DFT results

CdRbSbBr5Cl (P1, No. 1) was studied in r²SCAN, where its mean electron effective mass equals 1.15 electron masses. Within r²SCAN, TiTaSi (P4/nmm) is found to have a volume of 17 Å³ per atom. Within DSH, Rb2HOBr (P21/m, No. 11) (-1% uniaxial strain along [001]) is found to have a calculated smallest direct gap of 7.579 eV. Within optB86b-vdW, InMg5Si (P4/mmm, No. 123) (remark: doubtful: the k-mesh, or the interpolation on it, may be too coarse) is found to have a density of states within about 0.2 eV of the Fermi level of 0.341 states/eV per atom. Rh4NbSc (F-43m, No. 216) was studied in PBEsol, where its bulk modulus equals 225 GPa. Within SevenNet-0 (machine-learned potential), LaSb2O4I (P4/mmm) is found to have a shear modulus (Hill average) of 18.86 GPa, a Young's modulus (Hill average) of 50.37 GPa, an elastic constant C11 of 125.6 GPa, an elastic constant C12 of 60.01 GPa, an elastic constant C13 of 22.26 GPa and an elastic constant C33 of 54.79 GPa. orthorhombic perovskite NbKO3 (+1.6% biaxial strain in the (010) plane, other dimensions held) was studied in optB88-vdW, where its energy relative to the unstrained cell equals 6.955 meV/atom and its mean in-plane stress, positive in tension equals 5.006 GPa. Within PBEsol, Ga3Rh2Ir (P4/mmm, No. 123) is found to have a resistivity at 300 K of 14 μΩ cm. Mo3ZrGe2 (I4mm, No. 107) was studied in r²SCAN, where its resistivity times mean free path, ρλ (along c) equals 75.00 10⁻¹⁶ Ω m². Mo2SbP (Pmn21) was studied in AM05, where its volume equals 16 Å³ per atom. Within PET-OMat-S (machine-learned potential), CaCuAl (I4/mmm) (remark: without LO-TO splitting) is found to have a highest zone-center phonon frequency of 304 cm⁻¹. skippenite (Bi2Se2Te) was studied in DD-r2SCANH, where its calculated smallest direct gap equals 1.206 eV. Measurements on Bi2Se2Te (alloy, R-3m) find a band gap of 0.25 eV (ARPES at 10-80 K).